DFT results

Calculations on hexagonal Bi₅Ta₃In (space group P6/mmm) (-1% isotropic strain within the (10-10) plane) with DFT (r2SCAN) yield a lattice constant c of 8.905 Å, a volumetric mass density of 10.87 g cm⁻³, an avg. NN distance rNN of 3.047 Å, a minimum first-shell coordination distance d_min of Bi of 2.881 Å, a distance from Bi to its farthest first-shell neighbor of 3.361 Å and a perpendicular strain ε⊥ along the (10-10) normal of 0.589 %.
With mTASK, we obtain for orthorhombic InZr₆Hf (space group Amm2) a near-Fermi-level density of states (DOS, window half-width ≈ 0.4 eV) of 1.015 states/eV per atom.
Calculations on Ir2Pb5 (space group C2/c) (on the lattice of Ir2In5) with DFT (PBEsol) yield a near-Fermi-level density of states (DOS, window half-width ≈ 0.4 eV) of 0.530 states/eV per atom.
With DFT (r2SCAN), we obtain for tetragonal InAuPd₂ (space group P4/mmm) a C13 of 130.3 GPa, a C33 of 206.0 GPa, a C44 of 75.41 GPa, a Poisson's ratio (Voigt–Reuss–Hill average) of 0.336, a longitudinal sound speed in the polycrystalline material of 4.188 km s⁻¹ and an aggregate shear-wave velocity VS of 2.083 km s⁻¹.
Calculations on E-phase NiTiSi (+1.2% shear, axes [010] and [001]) with PET-OMat-S (machine-learned potential) yield an E(ε) − E(0) of 0.639 meV atom⁻¹ and a shear component of the stress tensor of 1.302 GPa.
Calculations on orthorhombic BiYLa₂Te₂ (space group Imm2) (uniaxial [001] strain of +1.2%) with DFT (r2SCAN) yield a unit cell dimension a of 4.509 Å, a cell parameter along the b axis of 6.463 Å, a lattice constant c of 13.84 Å, a volumetric mass density of 6.844 g cm⁻³, an avg. NN distance rNN of 3.185 Å and a minimum first-shell coordination distance d_min of Te of 3.147 Å.
With DFT (LDA), we obtain for SiS2 (space group P6322) an E_f of -0.46 eV per atom. Experiment gives SiS2 (Ibam) a formation enthalpy of -250 kJ/mol (298 K, thermochemical tables).
With DFT (r2SCAN), we obtain for CdGd3O (space group R-3m) a bulk modulus of 78 GPa.
With DFT (r2SCAN), we obtain for Co4Sb4SeS3 (space group R3) (remark: doubtful) a harmonic average of the effective mass of holes over crystal directions of 0.469 m0.
With DFT (r2SCAN), we obtain for tetragonal Ni₂PdSi₂ (space group I4/mmm) (P = 2 GPa) a near-Fermi-level density of states (DOS, window half-width ≈ 0.2 eV) of 0.579 states/eV per atom.
Calculations on monoclinic CdCaAs (space group C2/m) with SevenNet-l3i5+D3(BJ) (machine-learned potential) yield a lowest zone-center optical phonon frequency (negative if imaginary) of 62.14 cm-1.
Calculations on tetragonal CdPb₅Se₃S₃ (space group P4/mmm) with DFT (PBEsol) yield a Hill-averaged shear modulus GH of 28.80 GPa, a VRH-averaged elastic modulus E of 73.75 GPa, a C11 of 95.49 GPa, a C12 of 56.97 GPa, a C13 of 16.57 GPa and a C33 of 132.4 GPa.
Calculations on monoclinic CuZnGa₂In₂O₈ (space group Pm) (under uniaxial strain of +2% in the [010] direction, other dimensions fixed) with DFT (r2SCAN) yield an avg. NN distance rNN of 1.983 Å, a minimum first-shell coordination distance d_min of O of 1.929 Å and a distance from O to its farthest first-shell neighbor of 2.234 Å.
With HSE06+D3, we obtain for monoclinic SiSSe (space group P2₁/c) (uniaxial [001] strain of -2%) an absorption edge at α = 10 μm⁻¹ of 4.434 eV, a reflectance (589 nm) of 14.88 %, a refractive index n (λ = 589 nm) of 2.256, a k (589 nm) of 0.000, a refractive index n (λ = 193 nm) of 2.933 and a k (193 nm) of 1.113.
Calculations on hexagonal ReMoSe₂Te₂ (space group P-6m2) with rev-vdW-DF2 yield an E_f of -0.16 eV per atom.
Calculations on tetragonal silver gallium disulfide (-1.6% isotropic strain within the (100) plane) with SG4 yield a calculated electronic band gap of 1.06 eV. In experiments on unstrained AgGaS2 (I-42d), the band gap is 2.56 eV.
Calculations on trigonal Pb₃GeSn₂ (space group P3m1) with DFT (PBEsol) yield an atomic volume of 35.4 Å³ per atom.
Calculations on hexagonal Ga₂CuSiO₆ (space group P-6m2) with rev-vdW-DF2 yield an E_f of -1.76 eV per atom.
With AM05, we obtain for hexagonal dilithium peroxide (space group P6₃/mmc) (under uniaxial strain of +1.5% in the [1-100] direction, other dimensions fixed) (remark: doubtful) a harmonic average of the effective mass of holes over crystal directions of 2.500 m0.
Calculations on monoclinic AgAuS₄ (space group P2/c) (+3% isotropic strain within the (001) plane) with hybrid DFT (HSE06) yield a unit cell dimension a of 8.284 Å, a cell parameter along the b axis of 4.519 Å, a lattice constant c of 8.498 Å, a volumetric mass density of 5.386 g cm⁻³, an avg. NN distance rNN of 2.185 Å and a minimum first-shell coordination distance d_min of S of 2.038 Å.
With DFT (r2SCAN), we obtain for ferroelectric perovskite cadmium metatitanate (space group Pna2₁) a calculated electronic band gap of 2.73 eV. As measured, CdTiO3 (Pnma) has a band gap of 2.8 eV (powder, diffuse reflectance).
With MS1, we obtain for triclinic C₆H₄F₄Br₂P₂ (space group P-1) (P = 1.5 GPa) a calculated smallest direct gap of 3.196 eV.
Calculations on orthorhombic Rb₂SiSb₂ (space group Ibam) with BEEF-vdW yield an atomic volume of 41.3 Å³ per atom.
With vdW-DF2, we obtain for rhombohedral Ir₂Cr₂C (space group R-3m) an atomic volume of 12.4 Å³ per atom.